At the CHGNet 0.3.0 (machine-learned potential) level, Nb<sub>3</sub>Ti<sub>2</sub>HfC<sub>5</sub>N in Cm, no. 8 shows an atomic volume of 11.2 Å³/atom.
According to r²SCAN, Al<sub>2</sub>LuLaO<sub>6</sub> in I-42m, no. 121 (biaxially strained by +1% in the (001) plane) has an electron band mass of 0.71 m₀.
According to GGA-PBE, YSc<sub>4</sub>B<sub>2</sub>N<sub>7</sub> in Cm, no. 8 has a directionally averaged hole effective mass (harmonic mean) of 0.904 m₀.
According to r²SCAN, TiThB<sub>4</sub> in Cmmm, no. 65 (in the unit cell of ThVB<sub>4</sub>) has an average DOS within approximately ±0.4 eV of the Fermi level of 0.291 states/eV per atom.
According to LDA, SnMn<sub>3</sub>C in Pm-3m, no. 221 ((001) plane strained biaxially by +2%, remaining dimensions unchanged) has a calculated E<sub>g</sub> of 0.00 eV. Measurements on unstrained SnMn3C (Pm-3m) find a band gap of 0 eV (a metal, no gap).
According to GGA-PBEsol, ordered HfSn<sub>0.5</sub>Si<sub>0.25</sub>Ge<sub>0.25</sub>O<sub>4</sub> in P-4m2, no. 115 has a heat of formation of -2.72 eV per atom.
At the PET-OMat-S (machine-learned potential) level, WNb in Pm-3m, no. 221 shows a heat of formation of -0.01 eV per atom.
According to SevenNet-0 (machine-learned potential), TiSnBa<sub>2</sub>O<sub>6</sub> in Amm2, no. 38 has an atomic volume of 14.2 Å³/atom.